Simulation summary

According to optB86b-vdW, Cr2Mn3Al (P4/mmm) has a formation energy from the elements of -0.17 eV per atom. At the GGA-PBEsol level, Zr2Ti2Ag (Cmme) (2 + 2 superlattice) shows a formation energy from the elements of -0.02 eV per atom. At the r²SCAN level, Pb₂HfZrO₆ (No. 38) (2/2 SL) shows a formation energy from the elements of -2.81 eV per atom. According to GGA-PBEsol, CuInSeS (I212121) (1 + 1 superlattice) has a formation energy from the elements of -0.46 eV per atom. At the BEEF-vdW level, Al₆BiSbTe₄ (No. 123) (1/1 SL) (remark: doubtful: it includes the strain energy of another functional's geometry) shows a formation energy from the elements of -0.05 eV per atom. At the PET-OMAD-S (machine-learned potential) level, Y₂ScGaC (No. 123) shows a formation energy from the elements of -0.58 eV per atom. In experiments on VSi2 (P6222), the formation enthalpy is -30 kcal/mol (298 K). At the GGA-PBEsol level, VSi₂ (No. 139) shows a formation energy from the elements of -0.53 eV per atom. According to MACE-MPA-0 (machine-learned potential), BeHgGe2As4 (I-4) has a formation energy from the elements of -0.03 eV per atom. In the lab, Pt2Al3 (P-3m1) shows a formation enthalpy of -475 kJ/mol, or -0.9846 eV/atom (quoted from the de Boer and Pretorius compilations). According to MACE-MPA-0 (machine-learned potential), Pt₂Al₃ (No. 164) has a formation energy from the elements of -0.99 eV per atom. According to r²SCAN, MnFeNi4GaSi (P4/mmm) (3 + 3 superlattice) (remark: doubtful: it relaxed to a cell whose proportions differ from the given one's by over 8%) has a formation energy from the elements of -0.36 eV per atom. According to HSE, Y₃Sc₃Zn₂N₂ (No. 166) (2/2 SL) (remark: doubtful: it includes the strain energy of another functional's geometry) has a formation energy from the elements of -0.95 eV per atom. At the RPA@r2SCAN level, Ni2AlSi2 (P-3m1) shows a formation energy from the elements of -0.32 eV per atom. According to GGA-PBEsol, Au4In4SnBi (P3m1) (1 + 1 superlattice) has a formation energy from the elements of -0.04 eV per atom. At the GGA-PBEsol level, FeRuNi₂Au₄ (No. 99) (1/1 SL) shows a formation energy from the elements of 0.13 eV per atom. At the r²SCAN level, LuScCu₂Si₂ (No. 187) (2/2 SL) shows a formation energy from the elements of -0.68 eV per atom. As measured, TiAl (P4/mmm) has a formation enthalpy of -72.7 kJ/mol. According to BEEF-vdW, gamma-TiAl (P4/mmm) has a formation energy from the elements of -0.42 eV per atom. At the HSE level, BaGaSnH (No. 156) shows a formation energy from the elements of -0.58 eV per atom. According to GGA-PBEsol, CaIrPtSiGe (No. 11) (2/2 SL) has a formation energy from the elements of -0.87 eV per atom. According to r²SCAN, MgMnSe₂ (No. 123) (3/3 SL) (remark: not the ground state) has a formation energy from the elements of -1.17 eV per atom. According to PET-MAD-S 1.6 (machine-learned potential), Sc2Ag2Cu2InGa (P-4m2) (3 + 3 superlattice) has a formation energy from the elements of -0.31 eV per atom. At the HSE level, CaPd2GeSi (I4mm) shows a formation energy from the elements of -0.83 eV per atom. According to RPA@PBEsol, TaFeNi₂ (No. 123) (remark: doubtful: it includes the strain energy of another functional's geometry) has a formation energy from the elements of -0.18 eV per atom. According to r²SCAN, BiInO₃ (No. 194) has a formation energy from the elements of -1.51 eV per atom. At the WC level, Mn2CoIrPt4 (P4/mmm) (1 + 1 superlattice) (remark: doubtful: it includes the strain energy of another functional's geometry) shows a formation energy from the elements of -0.17 eV per atom. At the r2SCAN+SOC level, Hf₄InGaC₂ (No. 166) (1/1 SL) (remark: doubtful: it includes the strain energy of another functional's geometry) shows a formation energy from the elements of -0.84 eV per atom. At the rev-vdW-DF2 level, In₂SeSH₂ (No. 1) (1/1 SL) shows a formation energy from the elements of -0.34 eV per atom. At the SCAN+rVV10 level, V2RuPt (Pmmm) (2 + 2 superlattice) (remark: doubtful: it includes the strain energy of another functional's geometry) shows a formation energy from the elements of -0.50 eV per atom. According to SevenNet-l3i5 (machine-learned potential), Rh₂CoAl₃ (No. 65) has a formation energy from the elements of -0.96 eV per atom. According to vdW-DF3-opt1, Zr₄TaWAu₂ (No. 123) (1/1 SL) (remark: doubtful: it includes the strain energy of another functional's geometry) has a formation energy from the elements of -0.28 eV per atom. According to r²SCAN, Co₄Al₄GaGe (No. 164) (2/2 SL) has a formation energy from the elements of -0.33 eV per atom. At the r²SCAN level, Rh4Ni (I4/mmm) shows a formation energy from the elements of 0.03 eV per atom. At the rSCAN level, Ag₂BiSb (No. 51) (1/1 SL) (remark: doubtful: it includes the strain energy of another functional's geometry) shows a formation energy from the elements of 0.12 eV per atom.